First-principles data

Experiment gives ZnSnP2 (chalcopyrite, I-42d) a density of 4.53 g/cm³ (from lattice constants).
Task: estimate the r²SCAN result for ZnSnP$_2$ (P-4m2).
Answer: length of lattice vector a 4.002 Å, lattice parameter c 5.632 Å, density 4.529 g/cm^3, average nearest-neighbor distance 2.412 Å, smallest first-neighbour distance of phosphorus 2.375 Å and largest P–ligand distance in the first coordination shell 2.523 Å

Q: What does r²SCAN give for Nb$_2$Ta (C2/m)?
A: The length of lattice vector a is 4.668 Å, the unit-cell parameter b is 4.661 Å, the lattice parameter c is 5.483 Å, the density is 11.27 g/cm^3, the average nearest-neighbor distance is 2.849 Å and the β (conventional cell) is 115.1 degrees.

Task: estimate the r²SCAN result for CsAlS2 (C2/c).
Answer: length of lattice vector a 7.541 Å, unit-cell parameter b 12.40 Å, lattice parameter c 5.790 Å, density 2.970 g/cm^3, average nearest-neighbor distance 2.614 Å and β (conventional cell) 112.2 degrees

Task: estimate the GGA-PBEsol result for RuIrGa$_2$ (P4/mmm).
Answer: length of lattice vector a 4.236 Å, lattice parameter c 3.011 Å, density 13.30 g/cm^3 and average nearest-neighbor distance 2.598 Å

Q: What does HSE06 give for SrCdBiF (P4/nmm) (+2% uniaxial strain along [110])?
A: The length of lattice vector a is 4.557 Å, the lattice parameter c is 9.635 Å, the density is 7.108 g/cm^3, the average nearest-neighbor distance is 2.782 Å, the smallest first-neighbour distance of cadmium is 2.990 Å and the largest Cd–ligand distance in the first coordination shell is 3.268 Å.

Task: estimate the r²SCAN result for Y$_2$CN$_2$O$_2$ (P-3m1) (+1.5% biaxial strain in the (0001) plane).
Answer: length of lattice vector a 3.762 Å, lattice parameter c 8.101 Å, density 4.178 g/cm^3, average nearest-neighbor distance 1.813 Å, smallest first-neighbour distance of carbon 1.230 Å and largest C–ligand distance in the first coordination shell 1.230 Å

Experimentally, BaO (Fm-3m) has a = 5.52 Å (powder, X-ray diffraction) and a density of 6.02 g/cm³ (halite type).
Task: estimate the HSE06 result for rock-salt BaO (Fm-3m).
Answer: length of lattice vector a 5.531 Å, density 6.018 g/cm^3, average nearest-neighbor distance 2.766 Å, smallest first-neighbour distance of oxygen 2.766 Å and largest O–ligand distance in the first coordination shell 2.766 Å

Task: estimate the HSE06 result for CsKPH (P3m1).
Answer: length of lattice vector a 5.533 Å, density 2.566 g/cm^3 and average nearest-neighbor distance 2.431 Å